Calculated properties

We ran PBEsol on Ag4OI2 in I4/mmm and found that its mean atomic volume is 21.3 Å3/atom.
When PbBi5 in P-62m (at 6 GPa) is calculated with MACE-MPA-0 (machine-learned potential), the mean atomic volume is 28.8 Å3/atom.
When cobalt metal in Fm-3m is calculated with PBE, the mean atomic volume is 11.0 Å3/atom. When it is measured, the volume is 11.13 Å³/atom (291 K, diffraction).
We ran r²SCAN on SiSb in P6/mmm and found that its mean atomic volume is 22.6 Å3/atom.